Crystal  Symmetry  Method  Remark  Result  observed
Cr8InCu2GdS16  #160  r2SCAN  -  maximum on-site magnetic moment 6.98 μ_B; saturation magnetization 0.00 T; energy of the lowest non-ferromagnetic order relative to the ferromagnetic state -1.4 meV per magnetic atom  -
PtBeSe3  #156  r2SCAN+rVV10  -  maximum on-site magnetic moment 0.16 μ_B; saturation magnetization 0.00 T; abs(P(EF)) 29 %; energy of the lowest non-ferromagnetic order relative to the ferromagnetic state 6 meV per magnetic atom  -
Sr6Ge  #129  r2SCAN  the magnetic order is undecided  maximum on-site magnetic moment 0.08 μ_B; saturation magnetization 0.00 T; abs(P(EF)) 3 %  -
VZrSi  #129  r2SCAN  the magnetic order is undecided  maximum on-site magnetic moment 0.33 μ_B; saturation magnetization 0.00 T; abs(P(EF)) 0.00 %; energy of the lowest non-ferromagnetic order relative to the ferromagnetic state -0.3 meV per magnetic atom  -
Sr2ZnCoO4  P21/m  r2SCAN+U  -  maximum on-site magnetic moment 2.41 μ_B; saturation magnetization 0.00 T; energy of the lowest non-ferromagnetic order relative to the ferromagnetic state -75 meV per magnetic atom  -
Cr5C2Se  #1  r2SCAN  -  maximum on-site magnetic moment 3.68 μ_B; saturation magnetization 0.30 T; abs(P(EF)) 13 %  -
Mn8Er7O24  #6  r2SCAN+U  4f moments left out  maximum on-site magnetic moment 3.34 μ_B; saturation magnetization 0.79 T; abs(P(EF)) 100 %; energy of the lowest non-ferromagnetic order relative to the ferromagnetic state 8 meV per magnetic atom  -
InCo3  #129  r2SCAN  -  maximum on-site magnetic moment 1.95 μ_B; abs(P(EF)) 41 %  -
Ta2EuS6  #14  r2SCAN  the magnetic order is undecided  maximum on-site magnetic moment 6.70 μ_B; saturation magnetization 0.00 T; abs(P(EF)) 0.00 %; energy of the lowest non-ferromagnetic order relative to the ferromagnetic state -2 meV per magnetic atom  -
Ni6KO12  #87  r2SCAN  -  maximum on-site magnetic moment 0.20 μ_B; saturation magnetization 0.06 T; abs(P(EF)) 100 %; energy of the lowest non-ferromagnetic order relative to the ferromagnetic state 4 meV per magnetic atom  -
Ti2SiS5  #2  r2SCAN+rVV10  -  maximum on-site magnetic moment 0.73 μ_B; saturation magnetization 0.00 T; energy of the lowest non-ferromagnetic order relative to the ferromagnetic state -20 meV per magnetic atom  -
Fe3C  P6322  r2SCAN  -  maximum on-site magnetic moment 2.31 μ_B; saturation magnetization 2.00 T; abs(P(EF)) 45 %; energy of the lowest non-ferromagnetic order relative to the ferromagnetic state 27 meV per magnetic atom  Fe3C (cementite, Pnma): saturation magnetisation 1.24 T
V4O10H  #39  r2SCAN+U  -  maximum on-site magnetic moment 0.65 μ_B; saturation magnetization 0.00 T; energy of the lowest non-ferromagnetic order relative to the ferromagnetic state -16 meV per magnetic atom  -
MnRuO3(SO4)  P-1  r2SCAN+U+rVV10  -  maximum on-site magnetic moment 3.36 μ_B; saturation magnetization 0.00 T  -
AlMn4Si3  #63  r2SCAN  -  maximum on-site magnetic moment 3.02 μ_B; saturation magnetization 0.00 T; abs(P(EF)) 0.00 %; energy of the lowest non-ferromagnetic order relative to the ferromagnetic state -37.1 meV per magnetic atom  -
FeZn2LiTe4  #121  r2SCAN+rVV10  -  maximum on-site magnetic moment 3.58 μ_B; saturation magnetization 0.00 T; energy of the lowest non-ferromagnetic order relative to the ferromagnetic state -90 meV per magnetic atom  -
GaCr8Ge3C4  #25  r2SCAN  -  maximum on-site magnetic moment 2.08 μ_B; saturation magnetization 0.07 T; abs(P(EF)) 11 %; energy of the lowest non-ferromagnetic order relative to the ferromagnetic state -58 meV per magnetic atom  -
Mn2YSi2C  #123  r2SCAN  -  maximum on-site magnetic moment 2.22 μ_B; saturation magnetization 0.00 T; abs(P(EF)) 0.00 %; energy of the lowest non-ferromagnetic order relative to the ferromagnetic state -80 meV per magnetic atom  -
GaCoFe  #164  r2SCAN  -  maximum on-site magnetic moment 2.96 μ_B; saturation magnetization 1.27 T; abs(P(EF)) 21 %; energy of the lowest non-ferromagnetic order relative to the ferromagnetic state 51 meV per magnetic atom  -
CrAs  #194  r2SCAN  -  maximum on-site magnetic moment 2.83 μ_B; saturation magnetization 0.00 T; abs(P(EF)) 0.00 %; energy of the lowest non-ferromagnetic order relative to the ferromagnetic state -25 meV per magnetic atom  CrAs (MnP type): ordered moment 1.7 μB (for Cr, double-helix order); CrAs (zincblende, F-43m): saturation magnetisation 0.704 T
Nb2NiO6  #136  r2SCAN+U  -  maximum on-site magnetic moment 1.70 μ_B; saturation magnetization 0.00 T; energy of the lowest non-ferromagnetic order relative to the ferromagnetic state -4 meV per magnetic atom  -
Fe2N  #2  r2SCAN  -  maximum on-site magnetic moment 2.90 μ_B; saturation magnetization 1.19 T; abs(P(EF)) 33 %; energy of the lowest non-ferromagnetic order relative to the ferromagnetic state -45.8 meV per magnetic atom  Fe2N (Pbcn): ordered moment 0.06 μB (for Fe, average moment per Fe); Fe2N (ζ, Pbcn): saturation moment per atom 0.033 μB (0 K)
WPt2O5  #6  r2SCAN  the magnetic order is undecided  maximum on-site magnetic moment 0.24 μ_B; saturation magnetization 0.01 T; abs(P(EF)) 5 %; energy of the lowest non-ferromagnetic order relative to the ferromagnetic state -3 meV per magnetic atom  -
Zn2Cu2O3  #194  r2SCAN  the magnetic order is undecided  maximum on-site magnetic moment 0.10 μ_B; saturation magnetization 0.05 T; abs(P(EF)) 79 %  -